Simulation summary

Within BEEF-vdW, Th3P4-type La3S4 is found to have an atomic volume of 24.3 A^3/atom. In experiments on it, the volume is 23.76 Å³/atom (diffraction).